DFT results

* Ca16Ge15O46(CO2) [P-1, triclinic]: r2SCANh volume 10.4 Å³/atom
* BaLu2O4 [Pnma, orthorhombic]: r2SCAN density 8.82 g/cm³, energy above competing phases -1 meV/atom, cohesive energy 6.73 eV/atom
* Hf3GeO8 [I-42m]: r2SCAN (on a learned potential's structures, which DFT didn't relax again where its forces were small, with any size correction from that potential's own relaxations) migration barrier for interstitial Cu along the easiest path 1.138 eV
* TlCu4Se3(102) [P4/mmm, tetragonal]: PBEsol work function 4.80 eV
* AgAuTe(011) [C2/m, monoclinic]: r2SCAN surface energy 0.30 J/m2
* LaCuOS [P4/nmm, tetragonal]: HSE06 calculated least direct gap 2.99 eV, calculated band gap with spin-orbit coupling 2.98 eV, density 6.12 g/cm³, energy above competing phases -30 meV/atom [expt.: optical gap = 3.1 eV (reflectivity), band gap = 3.14 eV (tetragonal layered LaCuOS-type, powder, optical absorption edge), density = 6.14 g/cm³ (measured density)]
* Zr6Sb2N [C2/m, monoclinic]: PBEsol bulk modulus 133 GPa
* Ba3SrLa8F32 [Cm], no spin: PBE0 calculated band gap 9.94 eV
* ZrGe4O10(012) [P-1, triclinic]: r2SCAN surface energy 1.16 J/m2
* TiNb3C4 [Cmmm, orthorhombic]: RPA on RPBE's orbitals, for r2SCAN's lowest face surface energy by the RPA 1.87 J/m²
* Hf3AlN(130) [Cmcm, orthorhombic]: RPBE adsorption energy of O by RPBE -2.775 eV
* Ba24RhSn7O40 [I-4, tetragonal]: HSE06 calculated band gap 2.11 eV